We ran r²SCAN on MoSi2C3 (P3m1) (+1% biaxial strain in the (0001) plane) and found that its D(E) averaged from about 0.4 eV below to about 0.4 eV above EF is 0.321 states/eV per atom. When TaW3O8 (Pmmm) is calculated with GGA-PBEsol, the D(E) averaged from about 0.4 eV below to about 0.4 eV above EF is 0.393 states/eV per atom. When WMoTe4 (P21/m) (+2.4% biaxial strain in the (001) plane, other dimensions held) is calculated with rVV10, the D(E) averaged from about 0.4 eV below to about 0.4 eV above EF is 0.369 states/eV per atom and the avg. in-plane stress (+ = tension) is 3.429 GPa. We ran GGA-PBE on orthorhombic Co7 Fe2 Mn1 Pt2 (Pmm2, no. 25) (+3% shear strain between [100] and [010]) and found that its D(E) averaged from about 0.4 eV below to about 0.4 eV above EF is 1.114 states/eV per atom, its spin polarization near the Fermi level is -47.25 %, its largest atomic spin magnetic moment is 3.294 Bohr magnetons, its strain energy per atom is 4.063 meV per atom and its shearing stress (τ) is 3.472 GPa. We ran LDA on tetragonal Hf1 Nb1 O8 Si2 (P4̄m2, no. 115) (remark: doubtful) and found that its D(E) averaged from about 0.4 eV below to about 0.4 eV above EF is 0.228 states/eV per atom. When GaSn11 (Cm) (-2.4% biaxial strain in the (001) plane) is calculated with PBE+D3(BJ), the D(E) averaged from about 0.4 eV below to about 0.4 eV above EF is 0.457 states/eV per atom. When trigonal N2 Nb1 Zr1 (P3m1, no. 156) (+6.75% shear strain between [11-20] and [1-100]) is calculated with LDA, the D(E) averaged from about 0.4 eV below to about 0.4 eV above EF is 0.410 states/eV per atom. When HfZrAs4 (Pmn21) (+3% biaxial strain in the (100) plane, other dimensions held) is calculated with LDA, the D(E) averaged from about 0.4 eV below to about 0.4 eV above EF is 0.177 states/eV per atom, the strain energy per atom is 28.62 meV per atom and the avg. in-plane stress (+ = tension) is 8.091 GPa. We ran LDA on monoclinic Cr1 Mo6 N8 W1 (Pm, no. 6) (+1% biaxial strain in the (001) plane) and found that its D(E) averaged from about 0.4 eV below to about 0.4 eV above EF is 0.466 states/eV per atom, its strain energy per atom is 4.408 meV per atom and its avg. in-plane stress (+ = tension) is 7.515 GPa. When cubic Mn1 Te2 (Pa3̄, no. 205) (+3% biaxial strain in the (110) plane, other dimensions held) is calculated with GGA-PBE, the D(E) averaged from about 0.4 eV below to about 0.4 eV above EF is 0.681 states/eV per atom, the spin polarization near the Fermi level is -11.61 %, the largest atomic spin magnetic moment is 3.522 Bohr magnetons and the avg. in-plane stress (+ = tension) is 2.978 GPa. As measured, unstrained Mn1 Te2 (Pa-3) has an ordered moment of 4.28 μB (for Mn, at 4 K). We ran LDA on rhombohedral Mn3 O8 V1 (R3̄m, no. 166) (+0.75% uniaxial strain along [11-20]) and found that its D(E) averaged from about 0.4 eV below to about 0.4 eV above EF is 0.360 states/eV per atom and its largest atomic spin magnetic moment is 2.716 Bohr magnetons. We ran GGA-PBEsol on Ti4CrMoN6 (C2/m) (+1.2% uniaxial strain along [100]) and found that its D(E) averaged from about 0.4 eV below to about 0.4 eV above EF is 0.460 states/eV per atom, its spin polarization near the Fermi level is 5.37 %, its largest atomic spin magnetic moment is 1.799 Bohr magnetons, its strain energy per atom is 1.600 meV per atom and its stress along the uniaxial loading direction (positive for tension) is 4.462 GPa. We ran PBE+D3(BJ) on trigonal ordered VSSe₀.₅Te₀.₅ (P3m1, no. 156) and found that its D(E) averaged from about 0.4 eV below to about 0.4 eV above EF is 0.578 states/eV per atom, its spin polarization near the Fermi level is -24.77 % and its largest atomic spin magnetic moment is 0.828 Bohr magnetons. When PbGeCSi (P3m1) (at 3 GPa) is calculated with LDA, the D(E) averaged from about 0.4 eV below to about 0.4 eV above EF is 0.211 states/eV per atom. We ran GGA-PBE on Mn2GaAlSn2 (P4mm) (spins ferromagnetic) and found that its D(E) averaged from about 0.4 eV below to about 0.4 eV above EF is 0.558 states/eV per atom, its spin polarization near the Fermi level is -0.66 % and its largest atomic spin magnetic moment is 2.407 Bohr magnetons. We ran GGA-PBE on RuCuAl12 (Amm2) and found that its D(E) averaged from about 0.4 eV below to about 0.4 eV above EF is 0.421 states/eV per atom. We ran LDA on tetragonal P2 Sc3 (P4/m, no. 83) (-0.5% biaxial strain in the (001) plane) and found that its D(E) averaged from about 0.4 eV below to about 0.4 eV above EF is 0.855 states/eV per atom. When trigonal Mo3 Re1 S6 Se2 (P3m1, no. 156) (+4.5% shear strain between [1-100] and [11-20]) is calculated with LDA, the D(E) averaged from about 0.4 eV below to about 0.4 eV above EF is 0.244 states/eV per atom. When cubic C2 Ta1 Zr1 (Fd3̄m, no. 227) is calculated with GGA-PBEsol, the D(E) averaged from about 0.4 eV below to about 0.4 eV above EF is 0.276 states/eV per atom and the energy relative to the ordered R3̄m structure is -0.249 meV per atom. We ran r²SCAN on orthorhombic ordered Ta₀.₅Nb₀.₅N (Pmm2, no. 25) (Pmm2 order with 17% unlike pairs) and found that its D(E) averaged from about 0.4 eV below to about 0.4 eV above EF is 0.064 states/eV per atom. When trigonal Al2 Cu9 W1 (P3̄m1, no. 164) (at 2.5 GPa) is calculated with GGA-PBE, the D(E) averaged from about 0.4 eV below to about 0.4 eV above EF is 0.323 states/eV per atom. We ran optB88-vdW on orthorhombic Cu1 Ir1 Ni2 (Pmmm, no. 47) and found that its D(E) averaged from about 0.4 eV below to about 0.4 eV above EF is 1.355 states/eV per atom, its spin polarization near the Fermi level is -5.70 % and its largest atomic spin magnetic moment is 0.163 Bohr magnetons. When beta-pyrochlore CsOs₂O₆ is calculated with WC, the D(E) averaged from about 0.4 eV below to about 0.4 eV above EF is 0.612 states/eV per atom. We ran GGA-PBEsol on trigonal Au1 Pd1 Sn2 (P3̄1m, no. 162) (at 4 GPa) (remark: doubtful) and found that its D(E) averaged from about 0.4 eV below to about 0.4 eV above EF is 0.341 states/eV per atom.